First-principles data

A freestanding sheet of skippenite (Bi2Se2Te) (1 layer) was studied in PBE+D3(BJ), where its computed band gap Eg equals 1.2 eV. Experiment gives bulk Bi2Se2Te (alloy, R-3m) a band gap of 0.25 eV (ARPES at 10-80 K).
The (100) surface of orthorhombic MgGeN2 (space group Pna21) (13.7 Å film) was studied in r²SCAN, where its ionization potential equals 5.0 eV.
The (001) facet of ordered Ge0.5Si0.5O2 (space group P2_1, monoclinic) (14.1 Å film) was studied in PBEsol, where its conduction band minimum below the vacuum level equals 5.2 eV.
Within LDA, the (001) facet of IrNbSi (space group Pnma, orthorhombic) (10.9 Å film) is found to have an E_vac − EF of 4.3 eV.
CaMgCuS3 (space group P-62m) was studied in rev-vdW-DF2 (remark: doubtful), where its average DOS within approximately ±0.4 eV of the Fermi level equals 0.511 states/eV per atom.
The (100) facet of Sc5YN6 (space group C2/m, monoclinic) (9.6 Å film) was studied in LDA, where its conduction band minimum below the vacuum level equals 3.4 eV.
NiAl (space group R-3m) was studied in MACE-MPA-0 (machine-learned potential), where its mean atomic volume equals 12 Å3/atom. Measurements on NiAl (Pm-3m) find a volume of 11.96 Å³/atom (diffraction).
The (001) facet of TiHf2C3 (space group Immm, orthorhombic) (14.3 Å film) was studied in PBEsol, where its mean NN distance equals 2.196 Å, its distance between the top and bottom atomic planes of the slab equals 12.52 Å and its minimum distance between any two atoms equals 2.132 Å.
Within PBEsol, a film with its surfaces parallel to the (111) planes of titanium hydride (about 10 Å thick, with Cl for the outermost H) is found to have an E_vac − EF of 3.9 eV.
Within r2SCAN+rVV10, a sheet of ε-InSe (space group P-6m2) (1 layer) is found to have an ionization potential of 6.3 eV.
GeSi2N4 (space group P2_1/m, monoclinic) was studied in LDA, where its computed widest band gap in the vicinity of the Fermi level equals 3.735 eV and its computed HOMO-LUMO gap equals 3.735 eV.
The (100) facet of C11b AlCr2 (4.4 Å film) was studied in PBEsol (remark: doubtful), where its E_vac − EF equals 4.1 eV.
The (110) facet of Ni2Fe (space group I4/mmm, tetragonal) (7.1 Å film) was studied in AM05 (remark: doubtful), where its electron spin polarization in an energy window around EF equals -70.84 %.
The (100) facet of NiBaS2 (space group P4/nmm, tetragonal) (4.4 Å film) was studied in PBEsol, where its computed band gap Eg equals 0.0 eV.
Within LAK, neutral Sn(Ge) in GeSi2C2Sn (space group Cm, monoclinic) (36-atom cell, from the pure elements) (remark: doubtful: it includes the strain energy of another functional's geometry) is found to have an energy of formation of 2.0 eV.
The (110) facet of B1 scandium monosulfide (9.1 Å film) was studied in r2SCAN+rVV10 (remark: doubtful: it includes the strain energy of another functional's geometry), where its surface energy per unit area equals 1.3 J/m^2.